Calculated properties

Q: What does DFT-PBEsol give for Cu2InGaO4 (space group P2/m)?
A: The lattice constant a is 5.467 Å, the lattice constant b is 3.136 Å, the lattice constant c is 6.024 Å, the density is 6.350 g/cm³, the mean distance to the nearest neighbour is 1.892 Å and the β of the conventional cell is 108.0 °.

Task: estimate the DFT-r2SCAN result for BaSrRu2O6 (space group Imm2) (at 20 GPa).
Answer: computed band gap 0.00 eV

Task: estimate the DFT-HSE06 result for K3Ta2NbSe9 (space group P4/mmm).
Answer: computed band gap 0.00 eV

Q: What does DFT-PBE give for SnAsF (space group #216) (pressurized to 1.5 GPa)?
A: The lattice constant a is 6.187 Å, the density is 5.962 g/cm³, the mean distance to the nearest neighbour is 2.679 Å, the shortest distance from As to its first shell of neighbours is 2.679 Å, the longest distance from As to its first shell of neighbours is 2.679 Å and the change in volume is -2.017 %.

Q: What does DFT (LDA) give for Pb2CdSeTe2 (space group #156) (pressurized to 3 GPa)?
A: The lattice constant a is 4.271 Å, the lattice constant c is 10.39 Å, the density is 8.707 g/cm³, the mean distance to the nearest neighbour is 2.967 Å and the mean distance from the Cd site to its 6 nearest neighbours is 2.882 Å.

Q: What does revPBE give for PtCoO2 (space group R-3m)?
A: The mean Fermi velocity is 5.808 10⁵ m/s.

Q: What does DFT (LDA) give for platinum(IV) sulfide (PtS2) (space group #164) ((0001)-plane biaxial strain: +1.6%, cell clamped out of plane)?
A: The energy relative to the unstrained cell is 7.879 meV/atom and the mean in-plane stress, positive in tension is 4.984 GPa.

Task: estimate the DFT-PBEsol result for NiAs-type chromium(II) selenide (space group #194) (under +3.6% shear between [1-100] and [0001]) (remark: not the ground state).
Answer: net moment 1.95 μB per atom

Q: What does DFT (LDA) give for ReW2O9 (space group #164) (-2% axial strain in the [11-20] direction)?
A: The volume is 13.4 Å³ per atom.

Task: estimate the DFT-PBE result for Ni5Ge3 (space group Cmmm).
Answer: density of states within about 0.2 eV of the Fermi level 0.523 states/eV per atom

Task: estimate the rigid-ion Morse (force field) result for Mg2SnGeO6 (space group #146) ((0001) biaxial strain, ε = +0.5%).
Answer: energy relative to the unstrained cell 0.657 meV/atom and mean in-plane stress, positive in tension 1.943 GPa

Q: What does DFT-r2SCAN give for AuZr2 (space group #139)?
A: The density of states within about 0.2 eV of the Fermi level is 0.447 states/eV per atom and the mean Fermi velocity is 4.499 10⁵ m/s.

Q: What does DFT-r2SCAN give for H2ZrTeO6 (space group R-3)?
A: The density is 5.742 g/cm³, the mean distance to the nearest neighbour is 1.561 Å, the lattice constant a is 4.653 Å, the lattice constant c is 14.66 Å and the mean distance from the Zr site to its 6 nearest neighbours is 2.113 Å.

Task: estimate the revPBE result for AuAlSSe (space group #9).
Answer: computed smallest direct gap 2.034 eV

Q: What does DFT-r2SCAN give for GeSiO4 (space group #4)?
A: The computed smallest direct gap is 4.686 eV.

Task: estimate the DFT-PBE result for copper (Cu) (space group #225).
Answer: density of states within about 0.2 eV of the Fermi level 0.308 states/eV per atom, mean Fermi velocity 10.76 10⁵ m/s, shear modulus (Hill average) 51.18 GPa, Young's modulus (Hill average) 136.9 GPa, elastic constant C11 176.3 GPa and elastic constant C12 123.0 GPa
Experiment gives it a shear modulus of 48.3 GPa (293 K, isotropic aggregate), a Young's modulus of 120 GPa (fcc), a C11 of 168.4 GPa (single crystal, 300 K) and a C12 of 121.4 GPa (fcc).